Li₂TlPO₄ (I4̄2m), -0.5% uniaxial strain parallel to [100] by HSE06+BSE → E_B of the lowest-lying direct exciton 0.575 eV, lowest dipole-allowed exciton energy 3.950 eV, refractive index at 589 nm including excitonic effects 2.132
sinoite (Si₂N₂O) by HSE06+BSE → E_B of the lowest-lying direct exciton 0.515 eV, refractive index at 589 nm including excitonic effects 1.868; vs measured: refractive index = 1.855 (at 589 nm, middle principal value)
geikielite (MgTiO₃), -4.5% uniaxial strain parallel to [0001] by HSE06+BSE → E_B of the lowest-lying direct exciton 0.914 eV, lowest dipole-allowed exciton energy 4.372 eV, refractive index at 589 nm including excitonic effects 2.262; vs measured: unstrained MgTiO3 (geikielite (hexagonal), R-3): refractive index = 2.19 (mean index)
Cs2RbBr3 (P-3m1) by HSE06+BSE → E_B of the lowest-lying direct exciton 0.906 eV, lowest dipole-allowed exciton energy 4.503 eV, refractive index at 589 nm including excitonic effects 1.777
Sr₂LaTaO₆ (strontium lanthanum tantalum oxide) (C2/m) by HSE06+BSE (remark: doubtful) → E_B of the lowest-lying direct exciton 0.728 eV, lowest dipole-allowed exciton energy 4.878 eV, refractive index at 589 nm including excitonic effects 2.133
LiNO3 (R-3c) by G0W0+BSE → E_B of the lowest-lying direct exciton 4.553 eV, lowest dipole-allowed exciton energy 6.771 eV, refractive index at 589 nm including excitonic effects 1.589; vs measured: refractive index = 1.435 (at 589 nm, along c)
HfAs₂O₆F₂ (P3̄m1), lattice parameters set to HfP₂O₆F₂ values by HSE06+BSE → E_B of the lowest-lying direct exciton 1.340 eV, lowest dipole-allowed exciton energy 5.322 eV, refractive index at 589 nm including excitonic effects 1.751
AgTaCl₆ (silver tantalum chloride) (R3̄), (0001) biaxial strain, ε = +0.75% by HSE06+BSE → E_B of the lowest-lying direct exciton 0.869 eV, lowest dipole-allowed exciton energy 2.713 eV
HfZr₂TiO₈ (hafnium zirconium titanium oxide) (P4̄2m), (100) biaxial strain, ε = +1% by G0W0+BSE → E_B of the lowest-lying direct exciton 0.632 eV, lowest dipole-allowed exciton energy 4.779 eV, refractive index at 589 nm including excitonic effects 2.314
Hf₂SnSiO₈ (Cmm2) by HSE06+BSE → E_B of the lowest-lying direct exciton 0.561 eV, refractive index at 589 nm including excitonic effects 2.034
KRb3Pt2H4 (P-4m2), -0.8% uniaxial strain along [100] by HSE06+BSE → E_B of the lowest-lying direct exciton 1.322 eV, lowest dipole-allowed exciton energy 1.787 eV
RbK₂ReO₄ (rubidium potassium rhenium oxide) (I4̄), (001) biaxial strain, ε = +1.6% by HSE06+BSE → E_B of the lowest-lying direct exciton 2.716 eV
AgBF₄ (Cmcm), lattice parameters set to NaBF₄ values by HSE06+BSE → E_B of the lowest-lying direct exciton 2.403 eV, refractive index at 589 nm including excitonic effects 1.534
HgMoO4 (C2/c) by HSE06+BSE → E_B of the lowest-lying direct exciton 0.778 eV, lowest dipole-allowed exciton energy 3.540 eV, refractive index at 589 nm including excitonic effects 2.310
InVO4 (Cmcm), -1.6% uniaxial strain along [100] by HSE06+BSE → E_B of the lowest-lying direct exciton 1.086 eV, lowest dipole-allowed exciton energy 3.809 eV, refractive index at 589 nm including excitonic effects 2.096
Rb₂TlKH₄ (rubidium thallium potassium hydride) (Cmmm) by HSE06+BSE → E_B of the lowest-lying direct exciton 0.753 eV
K₄HClBr₂ (P2/m) by HSE06+BSE → E_B of the lowest-lying direct exciton 1.557 eV, lowest dipole-allowed exciton energy 3.492 eV, refractive index at 589 nm including excitonic effects 1.859
Y₂SnMoO₈ (yttrium tin molybdenum oxide) (I4̄) by HSE06+BSE → E_B of the lowest-lying direct exciton 1.054 eV, lowest dipole-allowed exciton energy 3.653 eV, refractive index at 589 nm including excitonic effects 2.143
RbMgTlF₄ (rubidium magnesium thallium fluoride) (I4mm) by HSE06+BSE → E_B of the lowest-lying direct exciton 0.975 eV, lowest dipole-allowed exciton energy 4.377 eV, refractive index at 589 nm including excitonic effects 1.809
calcite-type MgCO₃, 10 GPa by HSE06+BSE → E_B of the lowest-lying direct exciton 3.238 eV, lowest dipole-allowed exciton energy 5.825 eV, refractive index at 589 nm including excitonic effects 1.719; vs measured: MgCO3 (magnesite, R-3c) at ambient pressure: refractive index = 1.65 (at 589 nm, mean of the principal indices)
AgBiF₄ (silver bismuth fluoride) (P4/mmm) by HSE06+BSE → E_B of the lowest-lying direct exciton 0.950 eV, refractive index at 589 nm including excitonic effects 1.831
Ba₂SrSO₆ (Fm3̄m), 4.5 GPa by HSE06+BSE → E_B of the lowest-lying direct exciton 0.706 eV, refractive index at 589 nm including excitonic effects 2.044
SrPbMo₂O₈ (strontium lead molybdenum oxide) (I4̄) by HSE06+BSE → E_B of the lowest-lying direct exciton 1.064 eV, lowest dipole-allowed exciton energy 3.582 eV, refractive index at 589 nm including excitonic effects 2.301
BaHSCl (P6₃mc) by HSE06+BSE → E_B of the lowest-lying direct exciton 1.188 eV, refractive index at 589 nm including excitonic effects 2.006